Calculated properties

We ran DFT (r2SCAN) on a two-dimensional structure of YLuCl6 (remark: without LO-TO splitting) and found that its highest phonon wavenumber at q = 0 (without LO–TO splitting) is 295 cm⁻¹.

We ran PET-OMAD-S (machine-learned potential) on monoclinic V6GaAl5 [No. 12] (remark: doubtful: it relaxed to a cell whose proportions differ from the given one's by over 8%) and found that its enthalpy of formation is -0.2 eV per atom.

When W2Mo3N5 [P-6m2] (+2.4% uniaxial strain along [0001]) is calculated with DFT-PBE, the volume is 10 Å^3/atom.

We ran DFT-PBE on a two-dimensional structure of tungsten disulfide and found that its EA is 3.9 eV.

When monoclinic HfGe2Si3N8 [No. 5] (under biaxial strain of -3% in the (001) plane) is calculated with DFT-PBEsol, the volume is 10 Å^3/atom.

We ran DFT-PBEsol on Cd7S5Se2 [R3m] (+2% uniaxial strain along [1-100]) and found that its length of lattice vector a is 4.227 Å, its lattice constant c is 71.32 Å, its calculated density is 5.064 g/cm3, its avg. NN distance rNN is 2.548 Å, its min. S–1NN distance is 2.523 Å and its maximum first-shell bond length around sulfur is 2.551 Å.

When trigonal Ti2SSe3 [No. 156] is calculated with optB88-vdW, the enthalpy of formation is -1.2 eV per atom.

We ran DFT-PBE on orthorhombic GeSc2Se2Te2 [No. 44] and found that its maximum first-shell bond length around tellurium is 3.201 Å.

We ran DFT-PBE on orthorhombic FeCoNi [No. 44] and found that its magnetic moment per atom is 1.6 μB per atom. In experiments on Fe0.333Co0.333Ni0.333 (alloy, Fm-3m), the saturation moment per atom is 1.702 μB (5 K, SQUID magnetometry).

We ran DFT-PBEsol on tetragonal LuCoMnSi2 [No. 119] and found that its enthalpy of formation is -0.7 eV per atom.

We ran DFT (r2SCAN) on a two-dimensional structure of aluminum chloride (both in-plane lattice constants changed by +2%) and found that its lowest ω_opt(Γ) (< 0 if imaginary) is 110.2 cm⁻¹.

We ran DFT-PBEsol on tetragonal Ga3P2As [No. 115] (uniaxial [100] strain of +0.75%) and found that its energy difference ΔE with respect to the unstrained lattice is 0.421 meV per atom and its longitudinal stress in uniaxial tension (+) or compression (−) is 0.957 GPa.

We ran DFT (r2SCAN) on cubic Mg3ZnO4 [No. 221] (at p = 20 GPa) and found that its total (electronic + ionic) dielectric constant is 9.

We ran PET-OMat-S (machine-learned potential) on rhombohedral BaMnO2 [No. 166] and found that its volume is 16 Å^3/atom.

We ran DFT (LDA) on rhombohedral SnGeSSe [No. 160] (remark: doubtful: it relaxed to a cell whose proportions differ from the given one's by over 8%) and found that its volume is 22 Å^3/atom.

We ran DFT-PBE on LaOs4Bi12 [Im-3] and found that its enthalpy of formation is 0.2 eV per atom.

When tetragonal Cr2AuPb2 [No. 141] is calculated with DFT-PBE, the volume is 23 Å^3/atom.

When LaAlO3 [Imma] (at 4.5 GPa) is calculated with DFT-PBE (remark: doubtful), the mh* (harmonic average over directions) is 1.562 m_e.

We ran DFT (LDA) on La8Te [P-62m] and found that its average DOS within approximately ±0.2 eV of the Fermi level is 1.389 states/eV per atom.

We ran DFT-PBEsol on 2H-LiNbS2 (uniaxial [11-20] strain of -2.4%) and found that its computed lowest direct bandgap is 1.575 eV.

When trigonal Zn2SeTe [No. 156] is calculated with RPBE, the enthalpy of formation is -0.6 eV per atom.

When tetragonal InAlP2 [No. 115] (under biaxial strain of +0.8% in the (001) plane) is calculated with DFT (r2SCAN), the lowest ω_opt(Γ) (< 0 if imaginary) is 108.8 cm⁻¹.

We ran HSE06@PBE on tetragonal lithium zinc thiophosphate [No. 82] (at p = 0.5 GPa) and found that its computed lowest direct bandgap is 4.179 eV.

When Al2SeS [Pmn21] is calculated with DFT-PBE, the mh* (harmonic average over directions) is 1.032 m_e.

When hexagonal PbCaO2 [No. 187] is calculated with HSE06@PBE, the computed lowest direct bandgap is 2.878 eV.

When rhombohedral Sn3S2Se4 [No. 146] (at p = 1.5 GPa) is calculated with HSE06@PBE, the computed lowest direct bandgap is 1.453 eV.

We ran GW (G0W0@PBE) on rhombohedral sodium hydroxide [No. 160] and found that its computed lowest direct bandgap is 6.317 eV.

We ran PBE+D2 on hexagonal NiPd [No. 187] and found that its average DOS within approximately ±0.2 eV of the Fermi level is 1.931 states/eV per atom, its near-EF spin polarization is -83.50 % and its maximum site-projected spin moment is 0.814 μ_B.

When orthorhombic PbSnSSe [No. 25] ([100]–[010] shear strain: +1.2%) is calculated with DFT (LDA) (remark: doubtful), the energy difference ΔE with respect to the unstrained lattice is 0.174 meV per atom and the τ_shear is 0.185 GPa.

We ran PET-MAD-S 1.6 (machine-learned potential) on orthorhombic In2GaN3 [No. 44] and found that its elastic-constant Debye temperature TD is 439.9 K.

When K2Fe2O3F2 [C2/m] is calculated with DFT (r2SCAN), the magnetic moment per atom is 0.0 μB per atom.

We ran DFT-PBEsol on GaSc3O6 [R3] (+2% biaxial strain in the (0001) plane, other dimensions held) and found that its electron band mass is 1.76 m_e.